Compound; Space group; System; Method; Average volume per atom [Å3/atom]; experiment
Sc2InN3; C2/m, No. 12; -; PET-MAD-S 1.6 (machine-learned potential); 13.8; -
Ta3SbO10; Pmm2, No. 25; -; PET-OMAD-S (machine-learned potential); 13.8; -
ZnPb3S2Se2; Cm, No. 8; -; DFT-LDA; 30.2; -
ZnPtF6; R-3; -0.5% uniaxial strain along [11-20]; GGA-PBEsol; 12.3; unstrained ZnPtF6 (R-3): volume 12.37 Å³/atom (diffraction)
merenskyite (PdTe2); -; -; BLYP; 28.3; volume 23.90 Å³/atom (113 K, diffraction)
BiGaIn2Li4; R-3m, No. 166; -; GGA-PBEsol; 19.0; -
AlCo2Si2; P-3m1, No. 164; -; MACE-MPA-0 (machine-learned potential); 12.4; -
TiZrHf2O8; C222, No. 21; +4.5% (001) biaxial strain; PET-OMat-S+D3(BJ) (machine-learned potential); 13.9; -
PtVHf2Si4; Pm, No. 6; -1% strain applied along the [100] axis; GGA-PBEsol; 15.7; -
SnO; Cmc21; -; vdW-DF; 21.1; volume 19.88 Å³/atom (diffraction)
PtNbS4; P-3m1, No. 164; -; PBE+D3(BJ); 18.4; -
AgCoGe2; Pmn21, No. 31; -; GGA-PBEsol; 15.9; -